Calculated properties

crystal  symmetry  system  theory  result  measured
NbO$_{8}$Ti$_{3}$  C222, orthorhombic  +3% shear strain between [100] and [010]  CHGNet 0.3.0 (machine-learned potential)  energy relative to the unstrained cell 0.510 meV/atom; shear stress 0.466 GPa  -
ordered Zr$_{0.5}$Ti$_{0.5}$Br$_{1.5}$Cl$_{1.5}$  P31m, trigonal  -0.5% biaxial strain in the (0001) plane  PBE+D3(BJ)  magnetic moment 0.04 μB/atom  -
SrI2  Pnma  -  DFT (PBE)  longest distance from Sr to its first shell of neighbours 3.510 Å  -
CdHgS$_{4}$Sn  I$\bar{4}$, tetragonal  -  PET-OMat-S (machine-learned potential)  volume 26.9 Å³/atom  -
C$_{4}$ScTi$_{3}$  Cmmm, orthorhombic  -  TPSS  density of states within about 0.2 eV of the Fermi level 0.270 states/eV per atom  -
Ba$_{2}$O$_{6}$TaTi  P4/mmm, tetragonal  -  DFT-LDA  formation energy -3.42 eV/atom  -
ordered AlP$_{0.5}$Sb$_{0.5}$  P3m1, trigonal  -  GW (G0W0 from PBE)  calculated smallest direct gap 1.026 eV  -
TlGaSeTe  Fmmm  -2% uniaxial strain along [100]  DFT (PBE)  hole mass (harmonic mean over directions) 0.509 m_e; energy relative to the unstrained cell 2.452 meV/atom; uniaxial stress, positive in tension -1.264 GPa  -
AgAu$_{3}$Cd$_{3}$Co  P4mm, tetragonal  -0.8% uniaxial strain along [001]  DFT (PBEsol)  density of states within about 0.2 eV of the Fermi level 0.561 states/eV per atom; spin polarisation near the Fermi level -49.12 %; largest spin moment on one atom 1.520 μB  -
ordered W$_{0.5}$Mo$_{0.5}$S$_{1.5}$Te$_{0.5}$  P3m1, trigonal  +1.5% shear strain between [1-100] and [0001]  PBE0@PBE  calculated band gap 1.56 eV  -
half-Heusler BiCuMg  -  -  DFT (PBEsol)  volume 21.2 Å³/atom  -
NiPdSi$_{2}$  Pmn2$_{1}$, orthorhombic  -  r2SCAN meta-GGA  density 6.851 g/cm³; mean distance to the nearest neighbour 2.336 Å; lattice constant a 3.391 Å; lattice constant b 5.387 Å; lattice constant c 5.873 Å; mean distance from the Pd site to its 6 nearest neighbours 2.447 Å  -
trigonal barium disilicide  -  -3% biaxial strain in the (0001) plane  DFT (PBEsol)  density of states within about 0.2 eV of the Fermi level 0.301 states/eV per atom; mean Fermi velocity 5.606 10⁵ m/s  -
L12 NbRu$_{3}$  -  -2.4% biaxial strain in the (001) plane  r2SCAN meta-GGA  density of states within about 0.2 eV of the Fermi level 1.051 states/eV per atom; mean Fermi velocity 4.993 10⁵ m/s; energy relative to the unstrained cell 20.66 meV/atom; mean in-plane stress, positive in tension -9.755 GPa  -
Cd4SSe2Te  Pm  -  DFT (PBEsol)  lowest optical phonon at the zone centre (negative if imaginary) 28.54 cm⁻¹  -
rock salt lead selenide  -  +1.6% biaxial strain in the (001) plane  GFN1-xTB (tight binding)  volume 26.8 Å³/atom  unstrained PbSe (Fm-3m): volume 28.67 Å³/atom (298 K, diffraction)